Computed values

| Compound | Symmetry | Case | Method | Remark | Result | expt. |
|---|---|---|---|---|---|---|
| La3As2Se | Immm | on the lattice of La3As2S | PBEsol | - | density of states N(E) averaged over approximately E_F ± 0.2 eV 0.300 states/eV per atom | - |
| W₂OF₈ | C2/m | under biaxial strain of +1.2% in the (001) plane | HISS | - | calculated E_g 1.62 eV | - |
| AlGaInSb₃ | Cc | - | HSE06 | - | volume 31.0 Å^3/atom | - |
| Cu3Au-type Pt₃Mn | - | - | AM05 | - | density of states N(E) averaged over approximately E_F ± 0.2 eV 0.819 states/eV per atom; ⟨v_F⟩ 4.038 10⁵ m/s; near-E_F spin polarization 30.21 %; maximum local spin moment 3.662 μ_B | ordered moment = 3.64 μB (Cu3Au type, for Mn, ordered state) |
| In₂CuAgAu₂ | C2 | - | PBEsol | - | volume 18.0 Å^3/atom | - |
| AlGa₂ZnBa | I4̄m2 | ε_[001] = +2%, uniaxial | PBEsol | - | lowest zone-center optical phonon frequency (negative if imaginary) 75.50 1/cm | - |
| NiCo2Si2 | P3m1 | - | OFR2 | - | formation energy per atom -0.36 eV per atom | - |
| YTiGe | P4/nmm | - | vdW-DF3-opt1 | - | volume 20.3 Å^3/atom | volume = 20.85 Å³/atom (diffraction) |
| Si₃C | Pmn2₁ | under biaxial strain of -0.5% in the (100) plane | r2SCAN | - | density of states N(E) averaged over approximately E_F ± 0.2 eV 0.062 states/eV per atom; strain energy E_s 0.818 meV atom⁻¹; mean in-plane stress (negative in compression) -1.787 GPa | - |
| Sc3N2 | P-3m1 | +1% biaxial strain in the (0001) plane | PBEsol | - | density of states N(E) averaged over approximately E_F ± 0.2 eV 0.310 states/eV per atom; strain energy E_s 3.075 meV atom⁻¹; mean in-plane stress (negative in compression) 3.492 GPa | - |
| HfTiMoCu | F-43m | - | AM05 | - | volume 15.8 Å^3/atom | - |
| Ga₂InN₂As | Imm2 | under biaxial strain of +0.75% in the (001) plane | r2SCAN | without LO-TO splitting | maximum zone-center phonon frequency (no LO-TO splitting) 535 1/cm | - |
| MgAl2SnO6 | R3 | - | LDA | - | volume 9.5 Å^3/atom | - |
| Zn₂GeSiP₄ | I4̄ | - | PBEsol | - | single-crystal elastic constant C33 135.4 GPa; single-crystal elastic constant C44 68.62 GPa; VRH Poisson's ratio 0.248; polycrystalline P-wave velocity 6.425 km s⁻¹; aggregate shear-wave velocity V_S 3.718 km s⁻¹; Debye temperature from elastic constants 458.9 K | - |
| half-Heusler SnPdZr | - | (111) plane strained biaxially by +2%, remaining dimensions unchanged | GLLB-SC | - | calculated E_g 0.33 eV | - |
| MoNbTiSi | P4mm | - | PET-OMat-S (machine-learned potential) | - | lowest zone-center optical phonon frequency (negative if imaginary) 151.9 1/cm | - |
| V2Pt3Zn | P4/mmm | - | SevenNet-l3i5 (machine-learned potential) | - | formation energy per atom -0.57 eV per atom | - |
| NbCuO₃ | C2/m | under biaxial strain of +1.6% in the (001) plane | DD-r2SCANH | - | calculated minimum direct energy gap 2.447 eV | unstrained NbCuO3 (C2/m): smallest direct gap = 2.09 eV (powder, diffuse reflectance) |
| La2Pd3NiAl2 | P3m1 | - | PBEsol | - | formation energy per atom -0.75 eV per atom | - |
| Ni3C | R-3c | +2% uniaxial strain along [11-20] | r2SCAN | - | average transverse strain -0.737 % | - |
| CaMg₃O₄ | Pmmm | - | rigid-ion Morse (force field) | - | volume 10.7 Å^3/atom | - |
| Ta4NbMo2 | Cmmm | - | HSE06 | - | volume 17.7 Å^3/atom | - |
| Hf2V3Ag | R-3m | - | HSE06 | - | density of states N(E) averaged over approximately E_F ± 0.2 eV 0.822 states/eV per atom | - |
| NiCoSrBaO₆ | F4̄3m | - | PBEsol | - | magnetic moment 0.36 μB/atom | - |